Simulation summary

1. Tl2MnCoBr6 (#164): DFT-PBEsol density of states within about 0.2 eV of the Fermi energy 0.747 states/eV per atom, DOS spin polarization near EF -65.58 %, largest on-site spin moment 4.306 μ_B
2. Sr3VMnO8 (#160): PET-OMat-S (machine-learned potential) Voigt–Reuss–Hill shear modulus 30.94 GPa, Young's modulus (Voigt–Reuss–Hill average) 81.87 GPa, elastic tensor component C11 107.1 GPa, elastic tensor component C12 47.67 GPa, elastic tensor component C13 56.92 GPa, elastic tensor component C33 179.1 GPa
3. GeSiCSn (#156): vdW-DF-C09 (remark: doubtful: it includes the strain energy of another functional's geometry) formation energy from the elements 0.44 eV/atom
4. GaAlNP (#156): DFT (LDA) (remark: without LO-TO splitting) maximum zone-center phonon frequency (no LO-TO splitting) 556 1/cm
5. LiDy4FeCd2 (#166): SevenNet-l3i5 (machine-learned potential) formation energy from the elements -0.12 eV/atom
6. Ta2Se5 (#139): MACE-MPA-0 (machine-learned potential) formation energy from the elements -0.27 eV/atom
7. Pb3NbPO8 (#160), lattice parameters set to Pb3VPO8 values: vdW-DF-cx electron effective mass m* 0.62 m0
8. Tl4C3 (#166): PET-MAD-S 1.6 (machine-learned potential) elastic tensor component C44 28.61 GPa, Poisson's ratio (Voigt–Reuss–Hill average) 0.280, longitudinal sound velocity vl (polycrystalline) 3.339 km s⁻¹, polycrystalline shear wave velocity 1.845 km s⁻¹, Debye temperature from elastic wave velocities 227.5 K
9. Mo2N (I41/amd), -0.75% uniaxial strain along [100]: DFT-PBEsol mean atomic volume 11.7 Å^3/atom [measured: unstrained Mo2N (I41/amd): volume = 11.76 Å³/atom (diffraction)]
10. zirconium(IV) selenide, 2D slab, uniaxial Δa/a0 = -2.4%, with a the shortest lattice vector: GFN1-xTB (tight binding) (remark: without LO-TO splitting) maximum zone-center phonon frequency (no LO-TO splitting) 215 1/cm
11. tetragonal BiOBr (P4/nmm), +1.6% biaxial strain in the (001) plane: PBE+D3(BJ) perpendicular strain ε⊥ along the (001) normal -2.708 %
12. PtZnSb3 (#107): r2SCAN+SOC density of states within about 0.2 eV of the Fermi energy 0.476 states/eV per atom
13. InGaSSe, sheet, +1% uniaxial strain along a shortest lattice vector: DFT-PBE directionally averaged hole effective mass (harmonic mean) 0.302 m0, energy relative to the unstrained structure 0.461 meV/atom, uniaxial stress as force per unit width (positive for tension) 0.549 N/m
14. Mg2CdZnSe4 (#156): BLYP+D3(BJ) bulk modulus B 54 GPa
15. rhombohedral BFO (#161), -0.5% [11-20] uniaxial strain: DFT-PBE (remark: not the ground state) mean atomic volume 12.4 Å^3/atom [measured: unstrained BiFeO3 (R3c): volume = 12.36 Å³/atom (296 K, diffraction)]
16. 4H-SnSe2 (P63mc): PBE+D3(BJ) Voigt–Reuss–Hill shear modulus 20.14 GPa, Young's modulus (Voigt–Reuss–Hill average) 50.39 GPa, elastic tensor component C11 101.3 GPa, elastic tensor component C12 29.81 GPa, elastic tensor component C13 16.55 GPa